DFT results

1. triclinic Li4Fe2Cr3Ti3O16 (P1, No. 1): r2SCAN+U formation energy -2.51 eV/atom
2. monoclinic Pd2Au4Bi3 (C2/m, No. 12): r2SCAN meta-GGA formation energy -0.01 eV/atom
3. monoclinic Sc3AuN (C2/c, No. 15): r2SCAN meta-GGA formation energy -1.33 eV/atom
4. NaAgInF6 (P42nm): r2SCAN meta-GGA formation energy -2.34 eV/atom
5. monoclinic Ru2Ir3 (P2_1/m, No. 11): r2SCAN meta-GGA formation energy -0.02 eV/atom
6. Mn3Sc3S8 (C2/m): r2SCAN meta-GGA formation energy -1.65 eV/atom
7. tetragonal Mg3Ga12Al (P4/mmm, No. 123): r2SCAN meta-GGA formation energy 0.00 eV/atom
8. trigonal LiSrVF6 (P-31c, No. 163): r2SCAN+U formation energy -3.56 eV/atom
9. body-centered tetragonal Pa: r2SCAN meta-GGA formation energy 0.00 eV/atom
10. monoclinic Cs6ZnFeO5 (Cm, No. 8): r2SCAN+U+rVV10 formation energy -1.46 eV/atom
11. Ir3Au2In8 (Cmmm): r2SCAN meta-GGA formation energy -0.26 eV/atom
12. Y3Ir2Ga7 (Cmmm): r2SCAN meta-GGA formation energy -0.76 eV/atom
13. CaMnCmTiO6 (Pc): r2SCAN+U formation energy -3.15 eV/atom
14. rhombohedral Y2Cu2Zn15 (R-3m, No. 166): r2SCAN meta-GGA formation energy -0.27 eV/atom
15. triclinic Tm2(C2O4)3·6H2O (P-1, No. 2): r2SCAN+rVV10 formation energy -1.56 eV/atom
16. monoclinic Pb2AuNpO8 (C2/m, No. 12): r2SCAN meta-GGA formation energy -1.46 eV/atom
17. monoclinic Rb2MnZr2Se6 (C2/m, No. 12): r2SCAN+rVV10 formation energy -1.48 eV/atom
18. monoclinic Cs2RbKBr4 (P2/m, No. 10): r2SCAN+rVV10 formation energy -1.99 eV/atom
19. orthorhombic La3ON2 (Immm, No. 71): r2SCAN meta-GGA formation energy -2.11 eV/atom
20. TbOCl (P4/nmm): r2SCAN meta-GGA formation energy -3.46 eV/atom [experiment: formation enthalpy -981.8 kJ/mol, or -3.392 eV/atom (powder, average of published experimental values)]
21. orthorhombic TlMgPO4·6H2O (Pmn2_1, No. 31): r2SCAN+rVV10 formation energy -1.47 eV/atom
22. HfTaV4 (F-43m): r2SCAN meta-GGA formation energy -0.02 eV/atom
23. tetragonal NiAu4Zn2 (I4/mmm, No. 139): r2SCAN meta-GGA formation energy -0.14 eV/atom
24. SmPtAl (Pnma): r2SCAN meta-GGA formation energy -1.20 eV/atom